DFT results

Ag2 Ga2 La1 Mg1 (P-3m1, No. 164); r²SCAN; mean atomic volume 21.1 Å³ per atom
Al1 La6 Sn1 Zn4 (I4/mmm, No. 139); PBEsol; mean atomic volume 26.0 Å³ per atom
Ga6 La1 Si1 (P4/mmm, No. 123); HSE06; mean atomic volume 19.9 Å³ per atom
SrCd5 (P6/mmm); PET-OMAD-S (machine-learned potential); mean atomic volume 24.6 Å³ per atom
Cu2 Pd1 Sn2 (P-6m2, No. 187); MS0; mean atomic volume 17.5 Å³ per atom
B2 VRu, biaxial ε_∥ = -3%, (111) plane; HISS; mean atomic volume 12.8 Å³ per atom [experiment: unstrained VRu (Pm-3m): volume = 13.50 Å³/atom (diffraction)]
Au5 Pt3 (P4/mmm, No. 123); LDA; mean atomic volume 15.9 Å³ per atom
Ga1 Nb1 Ni6 (P4/mmm, No. 123); PBEsol; mean atomic volume 11.4 Å³ per atom
Hg1 Nb1 Rh2 (I4/mmm, No. 139), biaxial ε_∥ = +2%, (001) plane; r²SCAN; mean atomic volume 16.2 Å³ per atom
ordered Hg0.5Zn0.5Se0.75Te0.25 (Cm, No. 8); PET-OMAD-S (machine-learned potential); mean atomic volume 26.8 Å³ per atom
Au3 Pd1 (Pmm2, No. 25); PBEsol; mean atomic volume 16.4 Å³ per atom
Ni1 Rh5 (P-6m2, No. 187); vdW-DF-cx; mean atomic volume 13.2 Å³ per atom